DFT results

intermetallic LaPt₄Ag [F4̄3m]; DFT (r2SCAN); density: 15.31 g/cm³; ⟨dNN⟩: 2.846 angstrom; cell length a: 7.638 angstrom; ⟨d⟩ from the La site to its 16 NNs: 3.203 angstrom
Y2Pd2PBiO2 [P4mm]; DFT (r2SCAN); density: 7.413 g/cm³; ⟨dNN⟩: 2.354 angstrom; cell length a: 3.939 angstrom; lattice constant c: 9.564 angstrom; ⟨d⟩ from the Y site to its 4 NNs: 2.243 angstrom
O3 Se1 Si2 [C2]; DFT (r2SCAN); density: 2.888 g/cm³; ⟨dNN⟩: 1.723 angstrom; cell length a: 8.849 angstrom; b lattice parameter: 4.866 angstrom; lattice constant c: 5.559 angstrom; angle β between the conventional lattice vectors a and c: 118.4 degrees
Si1 Sn1 [C2/c]; hybrid DFT (HSE06); density: 4.572 g/cm³; ⟨dNN⟩: 2.486 angstrom; cell length a: 8.492 angstrom; b lattice parameter: 8.490 angstrom; lattice constant c: 7.230 angstrom; angle β between the conventional lattice vectors a and c: 125.1 degrees
Li1 N1 Se1 Sr2 [P4/mmm]; DFT (r2SCAN); density: 4.199 g/cm³; ⟨dNN⟩: 2.504 angstrom; cell length a: 5.185 angstrom; lattice constant c: 4.047 angstrom; ⟨d⟩ from the Se site to its 12 NNs: 3.415 angstrom
CaRhAl₄Si₂ (calcium rhodium aluminum silicide) [P4/mmm]; DFT (r2SCAN); density: 3.584 g/cm³; ⟨dNN⟩: 2.543 angstrom; cell length a: 4.120 angstrom; lattice constant c: 8.381 angstrom; ⟨d⟩ from the Ca site to its 16 NNs: 3.303 angstrom
In6P3Sb2As [C2/m]; DFT (PBEsol); density: 6.614 g/cm³; ⟨dNN⟩: 2.768 angstrom; cell length a: 6.828 angstrom; b lattice parameter: 11.85 angstrom; lattice constant c: 7.200 angstrom; angle β between the conventional lattice vectors a and c: 108.5 degrees
Br2 Cl4 Cs2 Sn1 [C2/m]; DFT (r2SCAN); density: 3.780 g/cm³; ⟨dNN⟩: 2.769 angstrom; cell length a: 12.86 angstrom; b lattice parameter: 7.446 angstrom; lattice constant c: 6.295 angstrom; angle β between the conventional lattice vectors a and c: 90.51 degrees
Ta₃MoW₂B₆ (tantalum molybdenum tungsten boride) [C2]; DFT (r2SCAN); density: 13.78 g/cm³; ⟨dNN⟩: 2.112 angstrom; cell length a: 7.025 angstrom; b lattice parameter: 8.547 angstrom; lattice constant c: 4.488 angstrom; angle β between the conventional lattice vectors a and c: 106.7 degrees
AlNbO₄ (aluminum niobium oxide) [Cmmm]; DFT (r2SCAN); density: 4.932 g/cm³; ⟨dNN⟩: 1.939 angstrom; cell length a: 6.380 angstrom; b lattice parameter: 6.499 angstrom; lattice constant c: 2.986 angstrom; ⟨d⟩ from the Al site to its 6 NNs: 1.933 angstrom
CuAgZnSnS4 [I-4]; DFT (r2SCAN); density: 4.712 g/cm³; ⟨dNN⟩: 2.349 angstrom; cell length a: 5.504 angstrom; lattice constant c: 11.26 angstrom; mean interatomic distance between copper and its 4 nearest neighbouring atoms: 2.294 angstrom; mean interatomic distance between silver and its 4 nearest neighbouring atoms: 2.523 angstrom
Al2 Ge1 Li2 Si1 [P4̄m2]; DFT (PBEsol); density: 2.691 g/cm³; ⟨dNN⟩: 2.558 angstrom; mean interatomic distance between germanium and its 8 nearest neighbouring atoms: 2.570 angstrom; mean interatomic distance between silicon and its 8 nearest neighbouring atoms: 2.561 angstrom
CaPb₄S₅ (calcium lead sulfide) [Immm]; DFT (r2SCAN); density: 6.565 g/cm³; ⟨dNN⟩: 2.927 angstrom; cell length a: 4.179 angstrom; b lattice parameter: 5.928 angstrom; lattice constant c: 21.02 angstrom; ⟨d⟩ from the Ca site to its 6 NNs: 2.900 angstrom
AlCoB (aluminum cobalt boride) [P4/nmm]; DFT (r2SCAN); density: 5.283 g/cm³; ⟨dNN⟩: 2.142 angstrom; cell length a: 3.414 angstrom; lattice constant c: 5.215 angstrom; ⟨d⟩ from the Al site to its 14 NNs: 2.624 angstrom
BaHfAs2O8 [C2/m]; hybrid DFT (HSE06); density: 5.076 g/cm³; ⟨dNN⟩: 1.794 angstrom; cell length a: 8.735 angstrom; b lattice parameter: 5.565 angstrom; lattice constant c: 7.999 angstrom; angle β between the conventional lattice vectors a and c: 92.61 degrees
TiHf₂NbC₄ (titanium hafnium niobium carbide) [Pmm2]; DFT (r2SCAN); density: 9.771 g/cm³; ⟨dNN⟩: 2.236 angstrom; cell length a: 3.198 angstrom; b lattice parameter: 4.529 angstrom; lattice constant c: 6.403 angstrom; ⟨d⟩ from the Hf site to its 6 NNs: 2.285 angstrom
Se4 Si3 [Pbam]; DFT (PBEsol); density: 4.695 g/cm³; ⟨dNN⟩: 2.548 angstrom; cell length a: 7.525 angstrom; b lattice parameter: 10.43 angstrom; lattice constant c: 3.608 angstrom; average distance from the Si site to its first coordination shell: 2.691 angstrom
stannite-type Cu₂FeGeSe₄; DFT (r2SCAN); density: 5.483 g/cm³; ⟨dNN⟩: 2.404 angstrom; cell length a: 5.607 angstrom; lattice constant c: 11.01 angstrom; ⟨d⟩ from the Fe site to its 4 NNs: 2.443 angstrom [experiment: density 5.47 g/cm³ (tetragonal, calculated from X-ray cell), a = 5.601, c = 11.056 Å]
Ti2Rh2BiAs [P-4m2]; DFT (r2SCAN); density: 8.791 g/cm³; ⟨dNN⟩: 2.599 angstrom; cell length a: 4.266 angstrom; lattice constant c: 6.078 angstrom; ⟨d⟩ from the Bi site to its 4 NNs: 2.683 angstrom
Bi1 Sb1 Se5 Sn2 [R3m]; r²SCAN+rVV10; density: 6.272 g/cm³; ⟨dNN⟩: 2.829 angstrom; cell length a: 4.099 angstrom; lattice constant c: 52.57 angstrom; average distance from the Se site to its first coordination shell: 2.946 angstrom
intermetallic Ta₃Ti₂W [Cmmm]; DFT (r2SCAN); density: 13.14 g/cm³; ⟨dNN⟩: 2.771 angstrom; cell length a: 4.599 angstrom; b lattice parameter: 13.98 angstrom; lattice constant c: 3.232 angstrom; ⟨d⟩ from the Ti site to its 8 NNs: 2.856 angstrom
TiTaNb2Mo4 [R-3m]; DFT (r2SCAN); density: 10.09 g/cm³; ⟨dNN⟩: 2.754 angstrom; cell length a: 4.536 angstrom; lattice constant c: 22.13 angstrom; ⟨d⟩ from the Nb site to its 8 NNs: 2.774 angstrom
La₂CuSi₃ (lanthanum copper silicide) [P6̄m2]; DFT (r2SCAN); density: 5.486 g/cm³; ⟨dNN⟩: 2.660 angstrom; cell length a: 4.134 angstrom; lattice constant c: 8.705 angstrom; ⟨d⟩ from the Cu site to its 3 NNs: 2.387 angstrom
Cu2CdSiS4 [Pc]; hybrid DFT (HSE06); density: 4.200 g/cm³; ⟨dNN⟩: 2.234 angstrom; cell length a: 6.285 angstrom; b lattice parameter: 6.605 angstrom; lattice constant c: 9.803 angstrom; angle β between the conventional lattice vectors a and c: 129.7 degrees [experiment: Cu2CdSiS4 (orthorhombic, Pmn21): density 4.27 g/cm³ (X-ray density)]